DFT results

Co3CuSn6 [#156] / r2SCAN / mean atomic volume 19 Å³/atom
Li3LaAu4 [#12] / PBEsol / mean atomic volume 18 Å³/atom
chalcopyrite ZnSnAs2 [I-42d] / rev-vdW-DF2 / mean atomic volume 26 Å³/atom; vs experiment: volume 25.04 Å³/atom (diffraction)
AgGaS2 [#156] / PET-OMAD-S (machine-learned potential) / mean atomic volume 18 Å³/atom; vs experiment: AgGaS2 (I-42d): volume 21.15 Å³/atom (diffraction)
LiScI4 [#12] / PET-MAD-S 1.6+D3(BJ) (machine-learned potential) / mean atomic volume 34 Å³/atom
Sc2VAsO8 [#119] / PBEsol / mean atomic volume 12 Å³/atom
BaPtAl2 [#63] / r2SCAN+SOC / mean atomic volume 24 Å³/atom
ordered Cd0.75Hg0.25Se [#38] / HSE12 / mean atomic volume 29 Å³/atom
AgCu2 [#164] / PET-MAD-S 1.6 (machine-learned potential) / mean atomic volume 14 Å³/atom
WGeSi [Fmm2] / r2SCAN / mean atomic volume 14 Å³/atom
TiIrCoGe [I-4m2] / r2SCAN / mean atomic volume 13 Å³/atom
Hf6Ga2N [P-3m1] / r2SCAN+D3(BJ) / mean atomic volume 18 Å³/atom
Ga3PAsSb [#36] / SevenNet-0 (machine-learned potential) / mean atomic volume 24 Å³/atom
K2NaGaH6 [Fm-3m] / PET-OMAD-S (machine-learned potential) / mean atomic volume 13 Å³/atom
ordered Hf0.5Zr0.5N [#150] / PET-OMat-S (machine-learned potential) / mean atomic volume 13 Å³/atom
NaCuF3 [Pnma] / SevenNet-0+D3(BJ) (machine-learned potential) (remark: doubtful: it relaxed to a cell whose proportions differ from the given one's by over 8%) / mean atomic volume 12 Å³/atom
CaMgIn [#62] / r2SCAN / mean atomic volume 28 Å³/atom
BeCu2I4 [I-42m] / HSE06 / mean atomic volume 31 Å³/atom
Nb2CSi [#194] / PBEsol / mean atomic volume 14 Å³/atom
MgCdSTe [#26] / r2SCAN / mean atomic volume 29 Å³/atom
K2MnF5 [#123] / r2SCAN (remark: not the ground state) / mean atomic volume 17 Å³/atom
BaPdCuSb2 [#129] / r2SCAN / mean atomic volume 24 Å³/atom
Zr6ZnSb2 [#189] / r2SCAN / mean atomic volume 22 Å³/atom
Ba2CaAlGaP4 [#8] / r2SCAN / mean atomic volume 25 Å³/atom